Compound  Symmetry  System  Functional  Remark  Result  observed
Pd5TlS  P4/mmm  -  r2SCAN  -  formation energy -0.3 eV/atom  -
BiAlO3  Pcca  -  HSE06  -  net magnetic moment 0.0 μB/atom  -
HfTi4N4  C2/m  -  r2SCAN  -  density 7.11 g/cm³; energy above competing phases 53 meV/atom; cohesive energy 6.68 eV/atom; states at Fermi level 0.57 per eV per atom  -
Ag2MgTe2  P-3m1  (01-13) face  r²SCAN+rVV10  -  surface energy 0.6 J/m2  -
Ta3Cr3N  Fd-3m  (211) face, spin-unpolarized  PBEsol  -  surface energy 3.4 J/m2  -
CaAl5  P6/mmm  -  r2SCAN  -  mean energy of a set of vacancies 0.58 eV  -
brunogeierite (Fe2GeO4)  -  -  r²SCAN+U  -  free energy of adsorbed OH 0.37 eV; overpotential of oxygen evolution 0.59 V; free energy of the step from OH to O 1.82 eV; distance from 1.6 eV of the free energy of the step from OH to O 0.22 eV  -
MnTa4C2S4  R-3m  -  r²SCAN+rVV10  -  volume 15 Å³/atom  -
DyCo2Ge2  I4/mmm  -  r2SCAN  -  formation energy -0.6 eV/atom  -
Hf2InN  P63/mmc  (10-11) surface  r2SCAN  -  work function 3.9 eV  -
YIr2Si2  I4/mmm  -  PBEsol  -  density 10.89 g/cm³; energy above competing phases -86 meV/atom; states at Fermi level 0.39 per eV per atom  -
BiScO3  R3c  Bi vacancy  the study of a defect (r²SCAN, against HSE06's band edges)  -  defect's formation energy in mid-gap, under the growth that favours it 0.55 eV  -
ErB2C2  P4/mbm  (001) face  RPBE  -  adsorption energy of CO by RPBE -1.94 eV  -
Na8SnSb4  Fd-3m  -  r²SCAN+rVV10  -  density 3.29 g/cm³; energy above competing phases -4 meV/atom; cohesive energy 2.33 eV/atom  -
SiSe  Pnma  spin-unpolarized  r²SCAN+rVV10  -  formation energy -0.2 eV/atom  -
Ag13Ga2  P-1  -  r²SCAN+rVV10  -  formation energy 0.0 eV/atom  -
Sc2Ir5GeB2  P4/mbm  -  r2SCAN  -  volume 13 Å³/atom  -
Pb3TiO5  Pmmn  -  r2SCAN  -  volume 17 Å³/atom  -
fluorite-type PtAl2  Fm-3m  -  r2SCAN  -  formation energy -1.0 eV/atom  formation enthalpy = -252 kJ/mol (quoted from the de Boer and Pretorius compilations)
Ta3Os2  Cmm2  -  r2SCAN  -  density 18.70 g/cm³; energy above competing phases 16 meV/atom; cohesive energy 8.39 eV/atom; states at Fermi level 0.63 per eV per atom  -
Ca7CdIn16O32  P-43m  -  r²SCANh  -  theoretical band gap with spin-orbit coupling 3.31 eV; density 5.76 g/cm³; energy above competing phases 13 meV/atom  -
Li3Cu2O4  C2/m  (201) face  r2SCAN  -  surface energy 0.5 J/m2  -
ThMgAu2  Fm-3m  (110) face  r2SCAN  -  surface energy 1.1 J/m2  -
PbS  Cmcm  aluminum interstitial  a hydrogen-like model (on r²SCAN+rVV10's band mass)  a hydrogen-like estimate  defect's donor level, below the conduction-band bottom 0.00 eV; defect's deepest level, from the nearer band edge 0.01 eV  -
scheelite-type YVO4  -  chlorine interstitial  r2SCAN  -  volume that one added Cl atom takes up 17.8 Å³; change of the cell's net moment with one Cl atom added 1 μB  -
CaGe4O9  C2  neutral oxygen vacancy, O-rich regime  r2SCAN  -  formation energy 3.6 eV  -
CuCd2GaTe4  I-4  (103) face  r²SCAN+rVV10  -  surface energy 0.5 J/m2  -
Al2CTe  I-42d  -  r²SCAN+rVV10  -  bulk modulus 98 GPa  -
Gd3Au2In3  P-62m  (11-21) face  r²SCAN+rVV10  -  surface energy 1.2 J/m2  -
Rb2S2  P-62m  (10-10) face  the study of adsorption in HSE06+D4 (starting from r²SCAN+rVV10's structures)  -  adsorption energy of H by HSE06+D4 0.48 eV  -
Y7V8AsO32  I-4  (103) face  r2SCAN  -  surface energy 0.9 J/m2  -
LiTlZn14Ti16O48  R3  -  HSEsol  -  theoretical band gap 4.4 eV  -